Computed values

crystal, symmetry, case, functional, remark, computed band gap [eV], expt.
Ti3Mo2Cu, P4/mmm, -, HISS, -, 0.00, -
MgMn4Se2Te3, I-4m2, spins ferromagnetic, DFT-HSE06, -, 1.83, -
AgLiCs2Br2Cl2, Pmm2, -, DFT-HSE06, -, 3.85, -
Fe8Ir, I4/mmm, -, DFT-HSE06, doubtful: it relaxed to a cell whose proportions differ from the given one's by over 8%, 0.00, -
Nb2ZrTi3GeSi2, Amm2, -, DFT-PBEsol, -, 0.00, -
AlFe2B2, Cmmm, +1.2% [100] uniaxial strain, DFT-r2SCAN, -, 0.00, "unstrained AlFe2B2 (Cmmm): band gap 0 eV (metallic, no gap)"
Ag2Mg2Sr3As4, P-3m1, -, DFT-PBEsol, doubtful: the gap is so narrow that the bands may be crossed or inverted, 0.09, -
AlGa7Te2Se6, P3m1, -1% [1-100] uniaxial strain, GLLB-SC, -, 1.39, -
C10H6Br2AgI4N2, P-1, -, DFT-r2SCAN, "doubtful: a missing or small moment may come from starting with too little spin, or none", 0.00, -
ordered SnS0.5Se1.5, P3m1, -, r2SCAN-L, -, 0.00, -
SnHgS, P3m1, -, DFT-r2SCAN, -, 0.27, -
AuGdOSe, P4/nmm, -, DFT-HSE06, -, 1.21, -